Computed values

LiCdVF6 [P-31c] by PBE+U => lattice constant a 5.236 Å, lattice constant c 9.727 Å; vs experiment: a = 5.13, c = 9.52 Å (powder X-ray diffraction)
rutile-type ReO2 by PBEsol => lattice constant a 4.906 Å, lattice constant c 2.680 Å, density 11.23 g/cm³, mean distance to the nearest neighbour 1.952 Å; vs experiment: a = 4.798, c = 2.808 Å (X-ray and neutron powder diffraction); ReO2 (orthorhombic, Pbcn): density 11.4 g/cm³ (high-temperature form)